Simulation summary

SevenNet-l3i5 (machine-learned potential) run on Al1 Bi1 O6 Sc2 [P-6m2], at 16 GPa finished: V/N = 12 Å^3/atom
r2SCAN+D3(BJ) run on O1 Pb1 [Pmn2_1] (remark: doubtful) finished: V/N = 18 Å^3/atom [experimental value: O1 Pb1 (P4/nmm): volume 19.88 Å³/atom (300 K, diffraction)]
MACE-MPA-0 (machine-learned potential) run on Al3 Lu1 O6 [R3] finished: V/N = 10 Å^3/atom
PBE run on As2 Ga5 P2 Sb1 [R3m], +3% biaxial strain in the (0001) plane finished: V/N = 25 Å^3/atom
SevenNet-0 (machine-learned potential) run on LuYPCl [R3m] finished: V/N = 22 Å^3/atom
PBE+U run on La1 O6 Sr2 V1 [I4/m] finished: V/N = 15 Å^3/atom
SevenNet-l3i5 (machine-learned potential) run on Hf2 Nb1 O8 Zr1 [Pmm2], -0.75% uniaxial strain along [100] finished: V/N = 11 Å^3/atom
PET-OMAD-S (machine-learned potential) run on Na2WO4 [Fd-3m], at 5 GPa finished: V/N = 13 Å^3/atom [experimental value: Na2WO4 (Fd-3m) at ambient pressure: volume 13.59 Å³/atom (298 K, diffraction)]